Simulation summary

Task: estimate the hybrid DFT (HSE06) result for Rb4KCu3F12 in I4/mmm.
Answer: theoretical bandgap 1.9 eV

Task: estimate the r²SCAN+rVV10 result for C24H16Cd2N14O6 in #2.
Answer: second-order elastic constant C45 -2.1 GPa, second-order elastic constant C46 1.8 GPa and second-order elastic constant C56 -0.9 GPa

Task: estimate the DFT (r2SCAN) result for NbRhAu in #107.
Answer: d_NN(Nb–Rh) 2.68 Å and d_NN(Rh–Au) 2.77 Å

Task: estimate the DFT (r2SCAN) result for FeCuAl2 in #225.
Answer: electronic density of states at the Fermi level N(E_F) 0.32 per eV per atom

Task: estimate the r²SCAN+rVV10 result for K3AsSe3 in #198.
Answer: d_NN(As–Se) 2.41 Å and d_NN(K–Se) 3.22 Å

Task: estimate the hybrid DFT (HSE06) result for CsFeO2 in Fd-3m.
Answer: size of the largest magnetic moment inside any iron atomic sphere 3.69 μ_B
Experiment gives CsFeO2 (Pbca) an ordered moment of 3.9 μB (for Fe, neutron powder diffraction).

Task: estimate the r²SCAN+U result for Cu2MnTeO6 in #146.
Answer: V/N 11 Å³ per atom

Task: estimate the DFT (r2SCAN) result for Y4ScAg5 in #123.
Answer: ρλ along the worst axis 19.9 ×10⁻¹⁶ Ω m²

Q: What does DFT (r2SCAN) give for PtAg4Au in #12?
A: The bulk modulus B is 133 GPa.

Q: What does DFT (r2SCAN) give for La3Au8In3 in Immm?
A: The interband imaginary permittivity ε″ at 3 eV is 10 and the interband imaginary permittivity ε″ at 5 eV is 6.1.

Task: estimate the DFT (r2SCAN) result for Cs2RbVO4 in P21/m.
Answer: theoretical bandgap 4.3 eV

Task: estimate the DFT (r2SCAN) result for Ba6RhPdIn in #149.
Answer: average net Bader charge per Ba atom 0.96 e, average net Bader charge per Rh atom -1.96 e, average net Bader charge per Pd atom -1.66 e and average net Bader charge per In atom -2.15 e